Calculated properties

With r²SCAN+rVV10, we obtain for LaAl (Cmcm) a formation energy of -0.47 eV per atom. Calculations on zinc-blende GaP (F-43m) with DFT (PBEsol) yield a formation energy of -0.40 eV per atom. In the lab, GaP (F-43m) shows a formation enthalpy of -24.4 kcal/mol (sphalerite, 298 K, dissociation pressure). With r²SCAN+D3, we obtain for orthorhombic lanthanum tritelluride (Cmcm, orthorhombic) a formation energy of -1.26 eV per atom. With r²SCAN+D4, we obtain for orthorhombic Ag1 Cs2 F4 (Cmce, orthorhombic) a formation energy of -2.33 eV per atom. With SCAN, we obtain for rhombohedral silver tantalate (R3c, rhombohedral) a formation energy of -2.19 eV per atom. With r2SCAN meta-GGA, we obtain for antifluorite lithium selenide (Fm-3m, cubic) a formation energy of -1.43 eV per atom. Experiment gives Li2Se (Fm-3m) a formation enthalpy of -442.3 kJ/mol (calorimetry). Calculations on HfPtSn (F-43m) with revPBE+D3 yield a formation energy of -0.91 eV per atom. Calculations on orthorhombic calcium metatantalate with B3LYP yield a formation energy of -3.32 eV per atom. With DFT (PBEsol), we obtain for trigonal S1 Se1 Zr1 (P3m1, trigonal) a formation energy of -1.46 eV per atom. With r²SCAN0, we obtain for monoclinic Ba3 Se9 Ta2 (P21/c, monoclinic) a formation energy of -1.60 eV per atom. Calculations on hexagonal CrH (P63/mmc) with PBE0 yield a formation energy of 0.01 eV per atom. In the lab, CrH (P63/mmc) shows a formation enthalpy of -6 kJ/mol (298 to 423 K). Calculations on Mo5Ge3 (P63/mcm) with HSEsol yield a formation energy of -0.04 eV per atom.